Computed values

Experimentally, TlF (α) has a density of 8.36 g/cm³. Calculations on TlF-I (P4/nmm) with optB86b-vdW yield a density of 8.30 g/cm3. With DFT (PBE), we obtain for MgNd2SiO6 (P21/c) a shear modulus G of 91 GPa and an E-modulus of 227 GPa. Calculations on Ir4Ru3B5 (P-6m2) with r2SCAN meta-GGA yield a magnetization M of 0.00 Bohr magnetons per atom. Experimentally, HfO2 (P21/c) has a formation enthalpy of -1144.7 kJ/mol (monoclinic, 298 K). Calculations on monoclinic HfO2 (P21/c) with r2SCAN meta-GGA yield a heat of formation of -3.80 eV/atom. As measured, NiCsF3 (P63/mmc) has an ordered moment of 2.26 μB (for Ni, neutron diffraction). As measured, NiCsF3 (phase not stated) has a saturation moment per atom of 0.12 μB (4.2 K, not the form ordering near 2.7 K). Calculations on hexagonal NiCsF3 (P63/mmc) with r²SCAN+rVV10 (remark: the magnetic order is undecided) yield a site magnetic moment (max.) of 1.70 Bohr magnetons, a saturation magnetization of 0.28 T and a lowest energy among non-FM spin configurations, referenced to FM of 0.0 meV per magnetic atom. With r²SCAN+rVV10, we obtain for CuO (P6222) a theoretical bandgap of 0.42 eV. Calculations on LiCsTe2 (I4/mcm) with r2SCAN meta-GGA yield a volume of 40.0 Å^3/atom. Calculations on Ni3VTa2 (P63/mmc) with r2SCAN meta-GGA yield a heat of formation of -0.27 eV/atom. Calculations on MnCoZnGe (F-43m) with r2SCAN meta-GGA yield a site magnetic moment (max.) of 3.36 Bohr magnetons, a saturation magnetization of 0.93 T, an absolute spin polarisation at the Fermi level of 50 % and a lowest energy among non-FM spin configurations, referenced to FM of 86 meV per magnetic atom. With r2SCAN meta-GGA, we obtain for RuRe2B2 (P63/mmc) a volume of 11.1 Å^3/atom. Measurements on Ag2Se (P212121) find a density of 8 g/cm³. With r²SCAN+D4, we obtain for Ag2Se (P4/nmm) a density of 6.93 g/cm3. Calculations on AlTeBr (P21/c) with HSE06 hybrid DFT yield a theoretical smallest direct gap of 3.63 eV. With r2SCAN meta-GGA, we obtain for KAg4F3 (P-3m1) a volume of 18.4 Å^3/atom. Calculations on CoFeSc (Cmcm) with DFT (PBE) yield a site magnetic moment (max.) of 2.08 Bohr magnetons, a saturation magnetization of 0.73 T, an absolute spin polarisation at the Fermi level of 35 % and a lowest energy among non-FM spin configurations, referenced to FM of 62 meV per magnetic atom. Calculations on Li15Sb2As3 (Cmcm) with r²SCANh yield a theoretical bandgap of 1.32 eV. Calculations on PtCs2O2 (Cmcm) with DFT (PBE) yield a magnetization M of 0.00 Bohr magnetons per atom. Calculations on PbICl (F-43m) with r²SCAN+rVV10 yield a magnetization M of 0.00 Bohr magnetons per atom. Calculations on ZnCo5 (P-3m1) with r2SCAN meta-GGA yield a volume of 11.3 Å^3/atom. Calculations on LaI5 (I4122) with r2SCAN meta-GGA yield a density of 4.07 g/cm3 and a cohesion energy of 2.82 eV/atom. Calculations on CdMnBr4 (R-3m) with r²SCAN+rVV10 yield a volume of 27.6 Å^3/atom. Calculations on Li2Mn3CuP3 (Imm2) with r2SCAN meta-GGA yield a density of 3.97 g/cm3, a decomposition energy ΔEd (compound minus competing phases) of 52 meV per atom and a cohesion energy of 3.58 eV/atom. When NiBiO3 (P-1) is measured, the ordered moment is 1.76 μB (for Ni, 5 K, neutron powder diffraction). With r²SCAN+U, we obtain for NiBiO3 (R3c) a site magnetic moment (max.) of 1.65 Bohr magnetons, a saturation magnetization of 0.00 T and a lowest energy among non-FM spin configurations, referenced to FM of -71 meV per magnetic atom. With r2SCAN meta-GGA, we obtain for OsTiLaO6 (P312) a density of 6.52 g/cm3 and a cohesion energy of 6.40 eV/atom. Experiment gives Fe2MnO4 (Fd-3m) a band gap of 1.5 eV (nanostructure, 6 nm, diffuse reflectance). With HSE06 hybrid DFT, we obtain for Fe2MnO4 (Imma) a theoretical bandgap of 1.28 eV. Calculations on Ga3Ni2Sb (R-3m) with r2SCAN meta-GGA yield a bulk modulus of 44 GPa. Calculations on Zn2PtSr (R-3m) with r2SCAN meta-GGA yield a bulk modulus of 65 GPa. Measurements on HgMg (Pm-3m) find a volume of 20.35 Å³/atom (diffraction). With r2SCAN meta-GGA, we obtain for HgMg (P63/mmc) a volume of 21.8 Å^3/atom. With HSE06 hybrid DFT, we obtain for NbS2ICl (Cm) a theoretical bandgap of 2.24 eV. With DFT (PBE), we obtain for SiB5C (C2/m) a density of 2.52 g/cm3 and a cohesion energy of 6.07 eV/atom. With r²SCAN+U, we obtain for Mn4ZnO5 (I-4) a magnetization M of 0.00 Bohr magnetons per atom. With r²SCAN+U, we obtain for Ba5Co2Nb2O14 (P-3m1) a density of 5.71 g/cm3 and a decomposition energy ΔEd (compound minus competing phases) of 54 meV per atom. Calculations on Ga2CrS2Cl2 (Cm) with r2SCAN meta-GGA yield a volume of 22.9 Å^3/atom.